Simulation summary

According to SCAN0, CGd<sub>2</sub>N<sub>2</sub>O<sub>2</sub> [P-3m1] (lattice fixed to that of Ho<sub>2</sub>CN<sub>2</sub>O<sub>2</sub>) has a magnetization M of 2.00 μB/atom. According to PBEsol, zirconium germanate (ZrGeO<sub>4</sub>) [R-3m] has a lowest zone-center optical phonon frequency (negative if imaginary) of 107.4 cm-1. At the SevenNet-0 (machine-learned potential) level, Ti4FePd3 [P4/mmm] shows an E<sub>form</sub> of -0.57 eV/atom. At the HSE06 level, MgCdZnSe3 [P63mc] shows a m<sub>e</sub>* of 0.14 mₑ. At the WC level, L12 Mn3Ge [Pm-3m] shows a DOS near E<sub>F</sub> (about ±0.2 eV) of 1.182 states/eV per atom, an average band velocity magnitude at E<sub>F</sub> of 1.364 10⁵ m/s, a spin polarisation of the electronic states near the Fermi level of -53.50 % and a highest spin magnetic moment among all atomic sites of 2.334 μB. Experimentally, it has an ordered moment of 0.87 μB (powder, for Mn, saturation magnetisation per Mn). At the PET-OMat-S (machine-learned potential) level, Sr2ErPt4Al3 [P-4m2] shows a Hill-averaged shear modulus G<sub>H</sub> of 23.48 GPa, a modulus of elasticity (Hill average) of 64.33 GPa, a C<sub>11</sub> of 111.7 GPa, a C<sub>12</sub> of 57.90 GPa, a C<sub>13</sub> of 70.73 GPa and a C<sub>33</sub> of 125.8 GPa. At the r2SCAN level, CaLi [Pm-3m] shows a B<sub>0</sub> of 16 GPa. According to PBEsol, FeRh3Al2 [P4/mmm] (-2.4% biaxial strain in the (001) plane, other dimensions held) has a DOS near E<sub>F</sub> (about ±0.2 eV) of 0.465 states/eV per atom, a spin polarisation of the electronic states near the Fermi level of -61.22 %, a highest spin magnetic moment among all atomic sites of 3.041 μB, a magnetocrystalline anisotropy energy (MAE, easy axis positive) of 0.012 meV per atom, a magnetocrystalline anisotropy energy density (positive for an easy axis) of 0.152 MJ/m³ and a μ<sub>orb</sub> of the most magnetic element of 0.047 μB. According to r2SCAN, Ag<sub>7</sub>Ni<sub>2</sub> [I4/mmm] (I4/mmm starting geometry) has a DOS near E<sub>F</sub> (about ±0.2 eV) of 0.529 states/eV per atom. According to LDA (VWN), Al<sub>3</sub>CoW<sub>2</sub> [R-3m] (+3% (0001) biaxial strain) has a DOS near E<sub>F</sub> (about ±0.2 eV) of 0.317 states/eV per atom. According to HSE06, NaAu3HfTe4 [P-43m] (+1.2% biaxial strain in the (001) plane) has a m<sub>e</sub>* of 0.17 mₑ. According to PBEsol, ordered Ge<sub>2.5</sub>Si<sub>1.5</sub>C<sub>3</sub> [Cm] (+1% (001) biaxial strain) has a DOS near E<sub>F</sub> (about ±0.4 eV) of 0.102 states/eV per atom, a total energy per atom referenced to zero strain of 1.838 meV per atom and an average of the two in-plane principal stresses (tension taken as positive) of 2.786 GPa. According to MACE-MPA-0 (machine-learned potential), Ge<sub>3</sub>OTi<sub>4</sub> [Cmmm] (remark: doubtful: it relaxed to a cell whose proportions differ from the given one's by over 8%) has an E<sub>form</sub> of -0.86 eV/atom. According to r2SCAN, Cu<sub>4</sub>PdSr [P-6m2] (+1.5% (0001) biaxial strain, out-of-plane dimension fixed) has a mean nearest-neighbour distance of 2.635 Å, a distance from palladium to the closest atom in its first coordination shell of 2.594 Å and a maximum distance from Pd to its first-shell neighbors of 2.594 Å. At the r2SCAN+rVV10 level, C<sub>2</sub>H<sub>2</sub>Cl<sub>4</sub> [P2<sub>1</sub>/c] shows an E<sub>form</sub> of -0.35 eV/atom. According to MACE-MPA-0 (machine-learned potential), BaSr2MgBi2O [I4mm] has an E<sub>form</sub> of -1.24 eV/atom. According to rVV10, C<sub>10</sub>H<sub>7</sub>Sb<sub>3</sub> [P-1] (pressure: 1.5 GPa) has an atomic volume of 13.5 A^3/atom. At the LDA level, CdPb<sub>5</sub>Sn<sub>2</sub>Te<sub>8</sub> [Cm] shows a harmonic average of the effective mass of holes over crystal directions of 0.217 mₑ. At the r2SCAN+SOC level, TaNbB4 [Immm] shows an atomic volume of 9.2 A^3/atom. At the r2SCAN+rVV10 level, CaTiSe3 [Pm-3m] shows an atomic volume of 24.4 A^3/atom. At the PBEsol level, Rb4SiO4 [P-1] (-3% uniaxial strain along [100]) shows an atomic volume of 19.6 A^3/atom. At the LDA level, S<sub>4</sub>Te<sub>2</sub>VZr<sub>2</sub> [Cm] (remark: doubtful: it includes the strain energy of another functional's geometry) shows an E<sub>form</sub> of -1.15 eV/atom. According to PET-OMat-S (machine-learned potential), BiLuZr [P4/nmm] has an atomic volume of 26.2 A^3/atom. According to LDA, Ag<sub>2</sub>C<sub>2</sub>MgO<sub>6</sub> [P-3] (remark: doubtful: it includes the strain energy of another functional's geometry) has an E<sub>form</sub> of -1.46 eV/atom.